First-principles data

Task: estimate the rev-vdW-DF2 result for Au3Mn2 (I4/mmm) (remark: not the ground state).
Answer: near-Fermi-level density of states (DOS, window half-width ≈ 0.2 eV) 0.476 states/eV per atom, electron spin polarization in an energy window around EF -32.25 % and maximum local spin moment 3.751 Bohr magnetons

Task: estimate the LC-ωPBE result for TiSnO₃ (P2₁/m) (keeping the PbTiO₃ lattice).
Answer: calculated energy band gap 8.23 eV
When unstrained TiSnO3 (R-3) is measured, the band gap is 1.82 eV (powder, diffuse reflectance).